Computed values

Task: estimate the DFT-HSE06 result for Hg2PdK2Cl8 in #12 (remark: doubtful: two programs disagree under PBEsol).
Answer: cell parameter along the c axis 10.12 Å

Task: estimate the DFT-r2SCAN result for Al_{Nb} (7-fold site) in Nb5Te4 in #87 (20% Al-doped).
Answer: cell parameter along the c axis 3.774 Å, mean dopant-site bond length (CN = 7) 2.824 Å and relative change in volume per atom 1.916 %

Task: estimate the DFT-r2SCAN result for Mg_{Sc} in Ga5MoSc2 in #107 (1 of 8 replaced).
Answer: cell parameter along the c axis 6.941 Å, mean dopant-site bond length (CN = 14) 2.988 Å and relative change in volume per atom -0.248 %

Q: What does DFT-PBEsol give for F_{O} (next to 1 As) in CdCsAs3O6 in #146 (16.7% F-doped)?
A: The cell parameter along the c axis is 7.860 Å.

Task: estimate the DFT-r2SCAN result for W substituting for Sc in zircon-type ScVO4 in I41/amd (1 in 6).
Answer: cell parameter along the c axis 6.236 Å and relative change in volume per atom -0.068 %

Task: estimate the DFT-PBEsol result for La2PdSn4 in Pm (remark: doubtful: a label or description may not fit the structure that was computed).
Answer: cell parameter along the c axis 9.266 Å

Q: What does r2SCAN+D3(BJ) give for NiN2S2 in #12 (remark: doubtful)?
A: The cell parameter along the c axis is 9.422 Å.

Experimentally, CeH2P2O6 (P-3m1) has a = 5.686, c = 5.61 Å (293 K, diffraction).
Q: What does r2SCAN+D3(BJ) give for CeH2P2O6 in #164 (remark: doubtful)?
A: The cell parameter along the c axis is 5.260 Å and the average layer-to-layer distance is 5.260 Å.

Q: What does r2SCAN+rVV10 give for Sn2PtSe6 in R-3 (remark: doubtful: two programs disagree under rev-vdW-DF2)?
A: The cell parameter along the c axis is 18.08 Å and the average layer-to-layer distance is 6.025 Å.

Q: What does DFT-r2SCAN give for As_{O} (next to 1 Sn and 2 Ti) in TiSn2O4 in #135 (1 of 16 replaced)?
A: The cell parameter along the c axis is 6.028 Å, the mean dopant-site bond length (CN = 3) is 2.639 Å and the relative change in volume per atom is 4.449 %.

Task: estimate the DFT-r2SCAN result for P_{O} in Cu2LuLaO2Se2 in #99 (1 of 8 replaced).
Answer: cell parameter along the c axis 8.780 Å, mean dopant-site bond length (CN = 4) 2.614 Å and relative change in volume per atom 4.670 %

Task: estimate the DFT-HSE06 result for P_{O} (next to 1 Te) in Bi6TeO12 in #148 (1 of 24 replaced).
Answer: cell parameter along the c axis 9.435 Å, average distance from the dopant atom to the nearest neighboring atom 2.463 Å and relative change in volume per atom 4.405 %